First-principles data

SCAN+rVV10 run on HfS [P63/mmc, No. 194] finished: formation energy = -1.61 eV per atom
HSE06 run on PdAg7 [Fm-3m] finished: formation energy = -0.05 eV per atom
LDA run on MoS3TaTe [P3m1, No. 156] finished: net spin moment = 0.00 Bohr magnetons per atom
evGW0@r²SCAN run on AgBrI2Sr [C2, No. 5] finished: calculated minimum direct band gap = 4.832 eV
HISS run on YAu2Zn3 [P6/mmm], on the lattice of YNi2Zn3 finished: calculated band gap = 0.00 eV
PBEsol run on CaS2Sr [R-3m, No. 166] finished: lowest zone-centre optic mode frequency (negative when imaginary) = 130.9 cm^-1, average high-frequency dielectric constant = 5.051, n_avg (long-wavelength limit, mean over directions) = 2.248, extraordinary minus ordinary refractive index = 0.004
LDA run on NiS6F2 [C2/m] (remark: doubtful: it includes the strain energy of another functional's geometry) finished: formation energy = -0.61 eV per atom
optB88-vdW run on CoCuTiW [Pmmm, No. 47] finished: average volume per atom = 13.4 A^3/atom
mBEEF run on ZrRh3 [R-3m] finished: average volume per atom = 15.0 A^3/atom; vs measured: ZrRh3 (Pm-3m): volume = 15.14 Å³/atom (diffraction)
PBEsol run on Ag3Au [I4/mmm, No. 139] finished: bulk resistivity at room temperature = 2.2 μΩ cm
PBEsol run on Mg2N3Ta [Cmc21, No. 36] (remark: without LO-TO splitting) finished: highest Γ-point phonon frequency = 846 cm^-1
PBEsol run on ScInAlN3 [P3m1] finished: average volume per atom = 10.7 A^3/atom
PET-OMAD-S (machine-learned potential) run on NiTi [P21/m], +1% uniaxial strain along [100] finished: lowest zone-centre optic mode frequency (negative when imaginary) = 148.9 cm^-1
PET-OMAD-S (machine-learned potential) run on AgGeS4Sc [I-4, No. 82] finished: compression modulus = 28 GPa
MACE-MPA-0 (machine-learned potential) run on Ta3N2S [P63/mmc] finished: lowest zone-centre optic mode frequency (negative when imaginary) = 30.65 cm^-1
PBEsol run on rock-salt MgSe [Fm-3m, No. 225] finished: average high-frequency dielectric constant = 6.710, n_avg (long-wavelength limit, mean over directions) = 2.590, extraordinary minus ordinary refractive index = 0.000; vs measured: electronic permittivity = 5.95 (rock-salt), refractive index = 2.44 (rock salt, at 589 nm)
LDA run on ILiO3 [Pmn21, No. 31] finished: calculated band gap = 2.73 eV; vs measured: ILiO3 (P63): band gap = 4.0 eV (room-temperature experimental gap)
N12 run on CoSnSi [F-43m] finished: compression modulus = 143 GPa
LDA run on Ge2Os3Sc3Si [P-62m, No. 189] (remark: doubtful: it includes the strain energy of another functional's geometry) finished: formation energy = -0.80 eV per atom
r2SCAN run on CuMoRu2 [P4/mmm, No. 123] finished: average volume per atom = 13.7 A^3/atom
revTPSS run on AlCCo2Fe [P4/mmm, No. 123] finished: net spin moment = 0.28 Bohr magnetons per atom
Stillinger-Weber (force field) run on SSe4Zn5 [R3m, No. 160], (11-20) biaxial strain, ε = +1.2% finished: average volume per atom = 22.5 A^3/atom
r2SCAN run on In3Ga3N2P2As2 [P1] finished: average volume per atom = 20.0 A^3/atom
r2SCAN run on AgAu2Ga [I4/mmm, No. 139], fixed Pt2AgGa cell (remark: without LO-TO splitting) finished: highest Γ-point phonon frequency = 203 cm^-1
r2SCAN run on Ni5V [F-43m, No. 216] finished: formation energy = 0.01 eV per atom
PET-OMat-S (machine-learned potential) run on GeN8Si5 [F-43m, No. 216], -1.6% uniaxial strain parallel to [111] finished: strain energy Es = 4.723 meV per atom, stress along the uniaxial loading direction (positive for tension) = -10.91 GPa
PBEsol run on B2 ZnMn [Pm-3m], on the lattice of TaMn finished: net spin moment = 1.49 Bohr magnetons per atom
DD-r²SCANH run on Al2AsIn2P3 [R3m, No. 160], (0001) biaxial strain, ε = +3% finished: calculated minimum direct band gap = 1.782 eV
PBEsol run on L12 FePd3 [Pm-3m], at 5 GPa finished: lowest zone-centre optic mode frequency (negative when imaginary) = 143.7 cm^-1
PET-OMat-S (machine-learned potential) run on GeSi2 [P3m1, No. 156], +1.2% uniaxial strain parallel to [0001] finished: strain energy Es = 1.547 meV per atom, stress along the uniaxial loading direction (positive for tension) = 1.898 GPa
PET-OMat-S (machine-learned potential) run on CdTl2SiSe4 [I-42m] finished: compression modulus = 24 GPa
r2SCAN run on CoPb2 [I4/mcm, No. 140], fixed CoSn2 cell finished: D(E) averaged from about 0.2 eV below to about 0.2 eV above EF = 0.540 states/eV per atom